A neutral Ca vacancy (V_Ca) (4-fold site) in Ca₅Ge₃ [I4/mcm] (32-atom cell) was studied in PBEsol (remark: doubtful: the average over energy may be far from the value at the Fermi level itself, and can even change the other way), where its N(E) within ~0.4 eV of EF equals 0.591 states/eV per atom. Within r2SCAN, In substituting for Zn (site 3 of 4) in Cd4Zn4S7Se [P3m1] (1 in 12) is found to have a substitution energy E_sub of 1.3 eV. Substitutional Cu on the Zn site (Cu_Zn) in Nb₆WZn [I4/mmm] (1 in 4) was studied in PBEsol, where its N(E) within ~0.4 eV of EF equals 0.982 states/eV per atom. Substitutional Sc on the Au site (Sc_Au) in purple gold (AuAl₂) (1 in 16) was studied in r2SCAN, where its a-axis length equals 6.012 Å, its average distance from the dopant site to its 8 nearest neighbors equals 2.959 Å and its ΔV_atom/V_atom equals 0.042 %. Within r2SCAN+rVV10, an isolated sheet of Ta₂WMoO₁₁ [R3m] (2 layers) (remark: doubtful) is found to have a conduction band minimum below the vacuum level of 6.1 eV. Within PBEsol, La₂C₂O [C2/c] is found to have a lowest zone-centre optic mode frequency (negative when imaginary) of 88.12 cm-1. Within PBEsol, a neutral Nb vacancy (V_Nb) (site 1 of 2) in Ti₂TaNbC₂ [P3m1] (48-atom cell, from the pure elements) is found to have a ΔEf of 5.3 eV. Within PBEsol, MgZnPbSnTe₄ [P2/m] is found to have a VRH shear modulus G of 22.41 GPa, a Young's modulus (Voigt–Reuss–Hill average) of 58.53 GPa, a Poisson's ratio from the Hill-averaged bulk and shear moduli of 0.306, a polycrystalline longitudinal sound velocity of 3.426 km s⁻¹, a transverse wave speed cT in a polycrystalline solid of 1.811 km s⁻¹ and a ΘD (elastic) of 198.2 K. WPt₉Cu₂ [P4/mmm] was studied in r2SCAN, where its a-axis length equals 3.898 Å and its unit-cell edge length c equals 11.61 Å. Within r2SCAN+D3(BJ)-ATM, the ScZrZn₂ (0 1 0) surface [Cmcm] (4.7 Å film) is found to have a workfunction of 3.5 eV. Substitutional Sc on the In site (Sc_In) in Mg₂AgInTe₄ [I4̄2m] (1 in 5) was studied in HSE06, where its calculated largest eigenvalue gap in the neighborhood of the Fermi level equals 2.205 eV and its calculated energy separation between the highest filled and lowest empty states equals 2.205 eV. Within HSE06, the (001) surface of La2WN4 [Fddd] (9.8 Å film) is found to have a mean nearest-neighbour distance of 2.022 Å, a slab thickness between the outermost nuclei of 8.185 Å and a smallest interatomic separation of 1.855 Å. Within r2SCAN+D3(BJ), the BaTiS₄ (0 0 1) surface [C2/c] (5.6 Å film) is found to have a conduction band minimum below the vacuum level of 3.5 eV. Substitutional In on the Cd site (In_Cd) in Mg₃CdO₄ [Cmmm] (1 in 4) was studied in PBEsol, where its calculated largest eigenvalue gap in the neighborhood of the Fermi level equals 2.042 eV and its calculated energy separation between the highest filled and lowest empty states equals 0.000 eV. Within r2SCAN+D3(BJ)-ATM, a neutral Se vacancy (site 4 of 7) in Cd6Zn2SSe7 [P3m1] (48-atom cell, from the pure elements) (remark: doubtful: it includes the strain energy of another functional's geometry) is found to have a ΔEf of 3.0 eV. Substitutional Ti on the Se site (Ti_Se) in β-indium monoselenide (1 in 16) was studied in HSE06, where its calculated largest eigenvalue gap in the neighborhood of the Fermi level equals 0.601 eV and its calculated energy separation between the highest filled and lowest empty states equals 0.601 eV. Experiment gives InSe (P63/mmc) a band gap of 1.34 eV (as the energy of the lowest free exciton, at 17 K, by optical absorption, on a single crystal). Substitutional Sn on the Si site (Sn_Si) in Mn₅Si₃ [P6₃/mcm] (1 in 12) was studied in PBEsol (remark: doubtful), where its N(E) within ~0.4 eV of EF equals 1.063 states/eV per atom, its near-EF spin polarization equals 3.06 %, its total spin magnetic moment of the cell equals 5.463 Bohr magnetons and its largest local spin magnetic moment μ_spin equals 2.708 Bohr magnetons. Within r2SCAN, a neutral Ca vacancy in Ca2ScAg3 [P4/mmm] (24-atom cell, from the pure elements) is found to have a ΔEf of 1.7 eV. Substitutional Ca on the Y site (Ca_Y) in ThSi2-type yttrium disilicide [I4₁/amd] (1 in 10) was studied in SevenNet-0 (machine-learned potential), where its substitution energy E_sub equals 0.6 eV. Within HSE06, the Ta₂MoMn (1 1 0) surface [P4/mmm] (4.4 Å film) is found to have a workfunction of 4.7 eV. Pt₃NiO₈ [R3̄m] was studied in HISS, where its calculated direct band gap equals 2.418 eV and its hole eff. mass (directional harmonic avg.) equals 1.973 m0. Mn₃FePdNi₅ [Pmm2] was studied in SevenNet-l3i5 (machine-learned potential) (remark: doubtful: it relaxed to a cell whose proportions differ from the given one's by over 8%), where its bulk modulus K equals 151 GPa. Within HSE06, the (101̄0) face of barium zirconate (BaZrO₃) [R3̄c] (6.8 Å film) is found to have a calculated bandgap energy of 5.2 eV. In the lab, bulk BaZrO3 (cubic perovskite, Pm-3m) shows a band gap of 5.33 eV. the BeHgS₂ (1 1 0) surface [I4̄2d] (7.7 Å film) was studied in TASK, where its ionization energy equals 6.4 eV. Within optB88-vdW, the CdZnSeTe (0 1 0) surface [Cc] (12.9 Å film) (remark: doubtful: it includes the strain energy of another functional's geometry) is found to have a specific surface energy of 0.4 J/m2. Within r2SCAN, a neutral O vacancy (V_O) (site 1 of 2) in Tl₂Cr₂PbO₈ [R3̄m] (26-atom cell) is found to have a mean outward relaxation of the nearest neighbours around the defect of 0.366 Å and a maximum host-atom displacement of 0.366 Å. Within AM05, neutral H in an interstitial position (Hᵢ) in LaInO [P4/nmm] (24-atom cell, from the pure elements) (remark: doubtful: it includes the strain energy of another functional's geometry) is found to have a ΔEf of 0.0 eV. Within HISS, Mg₂AuIn [P4/mmm] is found to have a N(E) within ~0.4 eV of EF of 0.295 states/eV per atom. the Sc₂BiS (112̄0) surface [R3̄m] (7.6 Å film) was studied in PBEsol, where its specific surface energy equals 1.0 J/m2. A neutral Au-on-Se antisite (Au_Se) in AuTeSe [P2/c] (24-atom cell, from the pure elements) was studied in r2SCAN+SOC (remark: doubtful: it includes the strain energy of another functional's geometry), where its ΔEf equals 0.7 eV. the Rb₄IrO₄ (0 1 0) surface [C2/m] (9.7 Å film) was studied in HSE03, where its ionization energy equals 3.8 eV. Within PBEsol, Pr₂Ni₂ON₃ [Fmmm] is found to have a net magnetization of 0.3 Bohr magnetons per atom.